DFT results

We ran HSE06 on Pb8Ti7SiO24 (Pm-3m) and found that its cell volume per atom is 12 Å^3/atom.
We ran r2SCAN+rVV10 on MoTeSe (P-3m1) and found that its cell volume per atom is 23 Å^3/atom.
We ran r²SCAN on monoclinic gallium(III) sulfide (Cc) and found that its cell volume per atom is 22 Å^3/atom. As measured, it has a volume of 21.34 Å³/atom (294 K, diffraction).
We ran r²SCAN on Heusler LiAg2Sn and found that its cell volume per atom is 18 Å^3/atom. Experiment gives it a volume of 17.90 Å³/atom (293 K, diffraction).
We ran r2SCAN+rVV10 on LiSbF4 (P212121) (no spin) and found that its cell volume per atom is 13 Å^3/atom.
When aluminum monotelluride (P6_3/mmc) is calculated with HSE06+D3, the cell volume per atom is 29 Å^3/atom.
We ran r²SCAN on Hf4CoBi2 (I4/mcm) and found that its cell volume per atom is 22 Å^3/atom.
We ran r2SCAN+rVV10 on ScTaC (Pmmn) and found that its cell volume per atom is 15 Å^3/atom.
We ran HSEsol on Sr24Hf3VO32 (P4/mmm) and found that its cell volume per atom is 17 Å^3/atom.
When Dy3Co3Cu (Cmcm) is calculated with r²SCAN, the cell volume per atom is 18 Å^3/atom.
We ran r2SCAN+rVV10 on Th5Ge4Se (Immm) and found that its cell volume per atom is 28 Å^3/atom.
When Hf3TlC2 (P6_3/mmc) is calculated with r2SCAN+rVV10, the cell volume per atom is 16 Å^3/atom.
When orthorhombic silicon diarsenide (Pbam) is calculated with r2SCAN+rVV10, the cell volume per atom is 23 Å^3/atom. Experiment gives SiAs2 (Pa-3) a volume of 18.21 Å³/atom (diffraction).
We ran r²SCAN on Y5P4Se (Immm) and found that its cell volume per atom is 23 Å^3/atom.
When Ge2Sb2S5 (P-3m1) is calculated with r2SCAN+D4, the cell volume per atom is 22 Å^3/atom.
We ran HSE06+D3 on Al2SnTe (I-42d) and found that its cell volume per atom is 29 Å^3/atom.
We ran r²SCAN on Sr3Pt (Pnma) (no spin) and found that its cell volume per atom is 38 Å^3/atom.
When thorium selenite (P2_1/c) is calculated with r²SCAN, the cell volume per atom is 16 Å^3/atom.
We ran r²SCAN on Y3FeGe3 (C2/m) and found that its cell volume per atom is 21 Å^3/atom.
When La4SbTe3 (I4/mmm) is calculated with r2SCAN+rVV10, the cell volume per atom is 34 Å^3/atom.
When ScTaN2 (R-3m) is calculated with r²SCAN, the cell volume per atom is 11 Å^3/atom.
We ran r²SCAN on Ba5Al5Sn (P-6m2) and found that its cell volume per atom is 33 Å^3/atom.
When MnTaO4 (P2/c) is calculated with HSE06, the cell volume per atom is 11 Å^3/atom.
When NiSnS (Pca2_1) is calculated with r2SCAN+rVV10, the cell volume per atom is 17 Å^3/atom.